Simulation summary

Q: What does DFT (PBE) give for trigonal copper indium gallium oxide Cu2InGaO4 (P-3m1)?
A: The elastic stiffness c33 is 368.8 GPa, the elastic stiffness c44 is 23.65 GPa, the Poisson's ratio (Voigt–Reuss–Hill average) is 0.355, the isotropic aggregate V_P is 5.525 km/s, the transverse acoustic velocity v_T in polycrystalline form is 2.617 km/s and the θ_D^el is 374.7 K.

Task: estimate the DFT (PBEsol) result for SnGeSi8C10 (R3m).
Answer: elastic stiffness c33 506.2 GPa, elastic stiffness c44 136.5 GPa and hole effective mass m_h* harmonically averaged over directions 0.615 m₀

Task: estimate the DFT (PBEsol) result for AlInN2 (P4/mmm).
Answer: elastic stiffness c33 334.0 GPa, elastic stiffness c44 171.8 GPa, Poisson's ratio (Voigt–Reuss–Hill average) 0.230, isotropic aggregate V_P 7.745 km/s, transverse acoustic velocity v_T in polycrystalline form 4.589 km/s and θ_D^el 681.9 K

Q: What does optB88-vdW give for trigonal Hf1 S1 Se1 (P3m1)?
A: The elastic stiffness c33 is 41.22 GPa and the elastic stiffness c44 is 10.87 GPa.

Q: What does DFT (PBEsol) give for tetragonal lanthanum titanium ruthenium oxide La2TiRuO6 (P4/mmm)?
A: The elastic stiffness c33 is 433.3 GPa, the elastic stiffness c44 is 10.09 GPa and the Poisson's ratio (Voigt–Reuss–Hill average) is 0.395.

Task: estimate the DFT (PBEsol) result for hexagonal zinc telluride (P63mc).
Answer: elastic stiffness c33 101.3 GPa, elastic stiffness c44 19.66 GPa, Poisson's ratio (Voigt–Reuss–Hill average) 0.296, isotropic aggregate V_P 3.786 km/s, transverse acoustic velocity v_T in polycrystalline form 2.039 km/s and θ_D^el 223.7 K
Experimentally, ZnTe (F-43m) has a Poisson's ratio of 0.3 (isotropic average of measured elastic constants), a longitudinal speed of sound of 3.8 km/s (298 K) and a Debye temperature of 223 K.

Q: What does DFT (PBE) give for KYS2 (R-3m)?
A: The elastic stiffness c33 is 72.07 GPa, the elastic stiffness c44 is 24.85 GPa, the Poisson's ratio (Voigt–Reuss–Hill average) is 0.235, the isotropic aggregate V_P is 5.134 km/s, the transverse acoustic velocity v_T in polycrystalline form is 3.022 km/s and the θ_D^el is 335.9 K.

Task: estimate the DFT (PBEsol) result for wurtzite gallium(III) phosphide.
Answer: elastic stiffness c33 188.7 GPa, elastic stiffness c44 42.55 GPa, Poisson's ratio (Voigt–Reuss–Hill average) 0.243, empirically predicted hardness H_V 7.933 GPa, isotropic aggregate V_P 6.092 km/s and transverse acoustic velocity v_T in polycrystalline form 3.551 km/s
In the lab, GaP (F-43m) shows a Poisson's ratio of 0.305 (298 K), a longitudinal speed of sound of 6.32 km/s (298 K) and a transverse speed of sound of 3.75 km/s. In the lab, GaP (zincblende, F-43m) shows a Knoop hardness of 964 kgf/mm².

Task: estimate the GFN1-xTB (tight binding) result for rhombohedral silver copper chloride Ag3CuCl4 (R-3m).
Answer: elastic stiffness c33 93.15 GPa and elastic stiffness c44 23.95 GPa

Task: estimate the DFT (PBE) result for tetragonal As1 Bi1 Ca2 K2 (P4mm).
Answer: elastic stiffness c33 30.90 GPa, elastic stiffness c44 6.10 GPa, Poisson's ratio (Voigt–Reuss–Hill average) 0.281, isotropic aggregate V_P 3.122 km/s, transverse acoustic velocity v_T in polycrystalline form 1.724 km/s and θ_D^el 170.4 K

Task: estimate the DFT (PBE) result for wurtzite cadmium selenide.
Answer: elastic stiffness c33 74.43 GPa, elastic stiffness c44 12.63 GPa, Poisson's ratio (Voigt–Reuss–Hill average) 0.353, isotropic aggregate V_P 3.496 km/s, transverse acoustic velocity v_T in polycrystalline form 1.664 km/s and θ_D^el 179.3 K
As measured, CdSe (P63mc) has a C33 of 83.6 GPa (single crystal, 298 K), a C44 of 13 GPa, a Poisson's ratio of 0.37, a longitudinal speed of sound of 3.86 km/s (single crystal, 300 K, piezoelectrically active mode), a transverse speed of sound of 1.54 km/s (300 K) and a Debye temperature of 181 K.

Q: What does BLYP give for rutile hafnia (P42/mnm)?
A: The elastic stiffness c33 is 432.9 GPa, the elastic stiffness c44 is 98.01 GPa and the Poisson's ratio (Voigt–Reuss–Hill average) is 0.286.
Experiment gives HfO2 (phase not stated) a Poisson's ratio of 0.25 (bulk value).

Q: What does DFT (PBEsol) give for tetragonal calcium copper sulfide CaCu2S2 (I4/mmm)?
A: The elastic stiffness c33 is 155.9 GPa, the elastic stiffness c44 is 1.64 GPa and the Poisson's ratio (Voigt–Reuss–Hill average) is 0.412.

Q: What does DFT (PBEsol) give for tetragonal ordered Mg0.75Zn0.25O (P4/mmm)?
A: The elastic stiffness c33 is 289.0 GPa, the elastic stiffness c44 is 126.6 GPa, the Poisson's ratio (Voigt–Reuss–Hill average) is 0.230, the isotropic aggregate V_P is 8.413 km/s, the transverse acoustic velocity v_T in polycrystalline form is 4.985 km/s and the θ_D^el is 777.6 K.

Task: estimate the r2SCAN meta-GGA result for hexagonal sodium lithium sulfide NaLiS (P63/mmc).
Answer: elastic stiffness c33 34.59 GPa, elastic stiffness c44 26.05 GPa, Poisson's ratio (Voigt–Reuss–Hill average) 0.211, isotropic aggregate V_P 5.896 km/s, transverse acoustic velocity v_T in polycrystalline form 3.568 km/s and θ_D^el 450.6 K

Task: estimate the DFT-LDA result for ZrS2 (P-3m1).
Answer: elastic stiffness c33 60.24 GPa, elastic stiffness c44 16.73 GPa and Poisson's ratio (Voigt–Reuss–Hill average) 0.216